Cs2CaZn2Se3S [Cm, monoclinic] by PET-OMat-S (machine-learned potential) → bulk modulus B_0 24 GPa
α-TiCr2 by WC → DOS within ~0.2 eV of E_F 0.551 states/eV per atom
In3BN2P2 [P3m1, trigonal] by DFT (r2SCAN) → heat of formation -0.03 eV atom⁻¹
ordered Pd5Zn0.5Hg0.5 [C2/m, monoclinic] by HISS → DOS within ~0.4 eV of E_F 0.691 states/eV per atom
Li2SnF6 (lithium hexafluorostannate) [P-31m, trigonal], in the unit cell of Li2PbF6 by DFT (r2SCAN) → static dielectric constant κ 7.5
Sr2TlIO6 [R3, rhombohedral] by RS-DDH → calculated electronic band gap 4.50 eV
NaNiO2 (sodium nickel oxide) [P21/c, monoclinic], +1.5% [100]/[010] shear strain by GAM → DOS within ~0.2 eV of E_F 0.220 states/eV per atom, spin polarisation in the vicinity of the Fermi level 99.27 %, largest single-site spin moment (m_max) 0.702 Bohr magnetons; vs observed: unstrained NaNiO2 (monoclinic Jahn-Teller distorted layered structure, C2/m): ordered moment 1 μB (powder, for Ni, neutron diffraction)
SeICl [P1, triclinic] by HSE06+D3 → calculated electronic band gap 2.05 eV